Computed values

Compound	Symmetry	Case	Theory	Remark	Highest optical phonon frequency at Γ [1/cm]	observed
α-alane (AlH3)	-	(0001) biaxial strain, ε = -0.8%	MACE-MPA-0 (machine-learned potential)	without LO-TO splitting	1945	-
GeWO5	I4mm	-	PET-OMat-S (machine-learned potential)	without LO-TO splitting	1015	-
SrHfCO	P3m1	-	GGA-PBEsol	without LO-TO splitting	592	-
ordered Hf0.25Ti0.75O2	Cmmm	(001)-plane biaxial strain: +1%, cell clamped out of plane	GGA-PBEsol	without LO-TO splitting	773	-
TiO2	Fd-3m	-2.4% uniaxial strain along [001]	GGA-PBE	without LO-TO splitting	974	unstrained TiO2 (rutile, P42/mnm): highest zone-centre phonon = 826 cm⁻¹ (single crystal, B2g mode)
AuBO2	P3m1	-	SevenNet-0 (machine-learned potential)	without LO-TO splitting	1616	-
lanthanum bismuth ruthenium oxide (LaBiRu2O6)	R3	-	MACE-MPA-0 (machine-learned potential)	without LO-TO splitting	474	-
NbSiC2	P6_3mc	-	PET-OMat-S (machine-learned potential)	without LO-TO splitting	695	-
scandium indium nitride (Sc2InN3)	Immm	-	LDA	without LO-TO splitting	562	-
strontium zirconium titanium oxide (Sr2ZrTiO6)	P4/mmm	P = 15 GPa	GGA-PBE	without LO-TO splitting	886	-
AuSbO2	P3m1	-	MACE-MPA-0 (machine-learned potential)	without LO-TO splitting	479	-
barium zirconium tin oxide (Ba3Zr2SnO9)	Cmmm	-	rigid-ion Morse (force field)	without LO-TO splitting	855	-
orthorhombic CaCl2	Pnnm	-	GGA-PBEsol	without LO-TO splitting	246	-
cadmium indium oxide (Cd2InO)	Cmcm	-	MACE-MPA-0 (machine-learned potential)	without LO-TO splitting	296	-
cubic Laves phase SrPd2	Fd-3m	-	PET-OMat-S (machine-learned potential)	without LO-TO splitting	198	-
3R-WSe2	R3m	-	GFN1-xTB (tight binding)	without LO-TO splitting	309	WSe2 (P63/mmc): highest zone-centre phonon = 310 cm⁻¹ (resonant Raman scattering)
ZnHfP2	R3m	at 2 GPa	PET-MAD-S 1.6 (machine-learned potential)	without LO-TO splitting	373	-
PdFeZn2 intermetallic	P4/mmm	-	SevenNet-0 (machine-learned potential)	doubtful: it relaxed to a cell whose proportions differ from the given one's by over 8%; without LO-TO splitting	227	-
V4CN3	Pmmm	-	GFN1-xTB (tight binding)	without LO-TO splitting	512	-
hcp Cd	P6_3/mmc	-	GGA-PBEsol	without LO-TO splitting	104	-
ordered Sc0.75Al0.25N	Cmmm	[001] axis strained uniaxially by -1%	r²SCAN	without LO-TO splitting	715	-
indium aluminum nitride (InAl2N3)	Immm	-	GGA-PBE	doubtful; without LO-TO splitting	646	-
ordered ZnSe0.5Te0.5	P-4m2	-	GGA-PBEsol	without LO-TO splitting	195	-
Ca3ZnO4	Pm-3m	-	LDA	without LO-TO splitting	434	-
tetragonal SrTiO3	-	[001] axis strained uniaxially by +2%	GGA-PBEsol	without LO-TO splitting	806	unstrained SrTiO3 (cubic perovskite, Pm-3m): highest zone-centre phonon = 546 cm⁻¹ (earlier experimental reports)
SnGe2SiO8	Cmmm	-1.5% uniaxial strain along [100]	GGA-PBEsol	without LO-TO splitting	843	-
TiSiO4	Cmmm	(001) biaxial strain, ε = +1%	PET-OMat-S (machine-learned potential)	without LO-TO splitting	812	-
Cs2CaH2Cl2	P4/mmm	-	SevenNet-l3i5+D3(BJ) (machine-learned potential)	without LO-TO splitting	740	-
MgZnO2	P3m1	-	LDA	without LO-TO splitting	560	-
InAl2AsBi2	Cm	-	PET-MAD-S 1.6 (machine-learned potential)	without LO-TO splitting	330	-
MnGeO3	R3c	-	rigid-ion Morse (force field)	doubtful; without LO-TO splitting	939	-
GeSSe	P3m1	-	PBE+D3(BJ)	without LO-TO splitting	349	-